Simulation summary

InS in No. 139
functional: hybrid DFT (HSE06)
theoretical band gap: 0.7 eV
experimental value: InS (orthorhombic, Pnnm): band gap 2.11 eV (single crystal, 10 K, optical absorption)

FeVP2O8F2 in No. 2
functional: PBEsol+DMFT
theoretical band gap: 0.5 eV

Pb2HfTiO6 in No. 123
functional: hybrid DFT (HSE06)
theoretical band gap: 2.9 eV

Al6PAs5 in No. 146
functional: LC-ωPBE
theoretical band gap: 6.9 eV